Simulation summary

MgZn3O4 (P3m1), +1.5% biaxial strain in the (0001) plane by DFT-PBE → a-axis length 3.342 angstrom, lattice parameter c 20.73 angstrom, crystal density 4.712 g cm⁻³, mean nearest-neighbour (NN) spacing 2.011 angstrom, min. O–1NN distance 2.001 angstrom, d_max from O to its first coordination shell 2.026 angstrom
10H-ZnS (P63mc) by DFT-PBEsol → a-axis length 3.789 angstrom, lattice parameter c 30.96 angstrom, crystal density 4.204 g cm⁻³, mean nearest-neighbour (NN) spacing 2.320 angstrom, min. Zn–1NN distance 2.320 angstrom, d_max from Zn to its first coordination shell 2.325 angstrom [experiment: a = 3.824, c = 31.2 Å (wurtzite 10H); ZnS (wurtzite, P63mc): density 4.09 g/cm³ (natural mineral)]
orthorhombic Fe2RhCo (Cmmm, No. 65), (100)-plane biaxial strain: +1.5% by DFT-PBEsol → a-axis length 5.627 angstrom, b 11.84 angstrom, lattice parameter c 2.909 angstrom, crystal density 9.377 g cm⁻³, mean nearest-neighbour (NN) spacing 2.477 angstrom, min. Rh–1NN distance 2.538 angstrom
cubic CsRbAgInBr6 (F-43m, No. 216) by DFT-PBEsol → a-axis length 10.88 angstrom, crystal density 4.740 g cm⁻³, mean nearest-neighbour (NN) spacing 2.928 angstrom
Sc4InN5 (R-3m) by DFT-r2SCAN → a-axis length 3.219 angstrom, lattice parameter c 39.15 angstrom, crystal density 5.170 g cm⁻³, mean nearest-neighbour (NN) spacing 2.261 angstrom, min. In–1NN distance 2.311 angstrom, d_max from In to its first coordination shell 2.311 angstrom
orthorhombic ordered Hf0.25Zr0.375Ti0.375Si (Pmm2, No. 25), external pressure of 9 GPa by DFT-r2SCAN (remark: doubtful: the cell's symmetry or starting geometry may have kept it from a lower structure) → a-axis length 3.738 angstrom, b 7.601 angstrom, lattice parameter c 8.719 angstrom, crystal density 6.696 g cm⁻³, mean nearest-neighbour (NN) spacing 2.641 angstrom, min. Hf–1NN distance 2.680 angstrom
trigonal ordered CuIn0.5Al0.5O2 (P-3m1, No. 164) by DFT-PBEsol → a-axis length 3.068 angstrom, lattice parameter c 11.51 angstrom, crystal density 5.890 g cm⁻³, mean nearest-neighbour (NN) spacing 1.889 angstrom, min. Al–1NN distance 1.988 angstrom, d_max from Al to its first coordination shell 1.988 angstrom
orthorhombic ordered In0.5Ga0.25Al0.25Sb (Pmm2, No. 25), -3% strain applied along the [010] axis by DFT-r2SCAN → a-axis length 4.497 angstrom, b 8.714 angstrom, lattice parameter c 6.450 angstrom, crystal density 5.344 g cm⁻³, mean nearest-neighbour (NN) spacing 2.701 angstrom, min. Al–1NN distance 2.672 angstrom
cubic CoPdZnIn (F-43m, No. 216), external pressure of 4 GPa by DFT-PBEsol → a-axis length 6.106 angstrom, crystal density 10.08 g cm⁻³, mean nearest-neighbour (NN) spacing 2.644 angstrom, avg. NN distance at the Zn site (8 neighbors) 2.644 angstrom
rhombohedral Ba5Nb4MnO15 (R-3m, No. 166) by PBE+U → a-axis length 5.882 angstrom, lattice parameter c 36.06 angstrom
rhombohedral ordered Hf0.2Zr0.4Ti0.4N (R3m, No. 160), (0001)-plane biaxial strain: +1.5% by DFT-PBEsol → a-axis length 3.166 angstrom, lattice parameter c 37.74 angstrom, crystal density 8.008 g cm⁻³, mean nearest-neighbour (NN) spacing 2.205 angstrom, min. N–1NN distance 2.148 angstrom, d_max from N to its first coordination shell 2.292 angstrom
tetragonal ordered W0.75Mo0.25O3 (P4/mmm, No. 123), -3% strain applied along the [001] axis by DFT-PBEsol → a-axis length 7.624 angstrom, lattice parameter c 3.690 angstrom, crystal density 6.499 g cm⁻³, mean nearest-neighbour (NN) spacing 1.874 angstrom, min. O–1NN distance 1.845 angstrom, d_max from O to its first coordination shell 1.911 angstrom
ZrS2 (P21/c) by DFT-PBEsol → a-axis length 6.043 angstrom, b 6.346 angstrom, lattice parameter c 6.299 angstrom, crystal density 4.328 g cm⁻³, mean nearest-neighbour (NN) spacing 2.521 angstrom, interaxial angle β in the conventional cell 99.29 deg [experiment: ZrS2 (hexagonal, P-3m1): density 3.87 g/cm³]
ScVSi2 (Pmn21) by DFT (LDA) → a-axis length 3.568 angstrom, b 6.628 angstrom, lattice parameter c 4.976 angstrom, crystal density 4.292 g cm⁻³, mean nearest-neighbour (NN) spacing 2.454 angstrom
hexagonal Li9Ge4 (P63/mmc, No. 194) by DFT-PBE → a-axis length 4.472 angstrom, lattice parameter c 23.81 angstrom, crystal density 2.843 g cm⁻³, mean nearest-neighbour (NN) spacing 2.606 angstrom, min. Ge–1NN distance 2.417 angstrom, d_max from Ge to its first coordination shell 3.174 angstrom [experiment: Li9Ge4 (Cmcm): density 2.62 g/cm³ (directly measured, not X-ray density)]
orthorhombic dinickel silicide, +3% strain applied along the [100] axis by DFT-PBEsol → a-axis length 5.053 angstrom, b 3.668 angstrom, lattice parameter c 6.950 angstrom, crystal density 7.500 g cm⁻³, mean nearest-neighbour (NN) spacing 2.291 angstrom, min. Ni–1NN distance 2.271 angstrom [experiment: Ni2Si (Pnma): a = 5.009 Å (powder, X-ray diffraction, on the paper's own axes); unstrained Ni2Si (Pnma): density 7.2 g/cm³ (290 K)]